| compound | symmetry | system | method | volume per atom [A^3/atom] | experimental value |
|---|---|---|---|---|---|
| 1T-HfS2 | P-3m1 | +1.5% biaxial strain in the (0001) plane | rev-vdW-DF2 | 22.5 | - |
| Sc2ZrIn | P4/mmm | - | MS-B86bl | 23.4 | - |
| Cu₃Al | I4/mmm | - | LDA | 11.5 | - |
| SnGeSi2O8 | C2/m | - | r²SCAN+rVV10 | 9.1 | - |
| Zr₄InC₂Se | P6̄m2 | - | vdW-DF3-opt1 | 17.1 | - |
| Nb2InC | R3m | - | BEEF-vdW | 16.0 | - |
| chalcopyrite MgSiP₂ | - | +3% [100] uniaxial strain | r²SCAN | 20.9 | unstrained MgSiP2 (I-42d): volume = 20.65 Å³/atom (diffraction) |
| Rb₂NaInF₆ | Fm3̄m | - | HSE | 16.7 | - |
| YTiAl | P4/nmm | - | HSE | 22.7 | - |
| HfMoN | P4/nmm | - | r²SCAN+SOC | 13.1 | - |
| ilmenite-type CdSnO₃ | - | (101̄0) in-plane biaxial strain of -2.4% | LDA | 12.3 | - |
| CdZn₅O₆ | P3m1 | - | r²SCAN | 12.5 | - |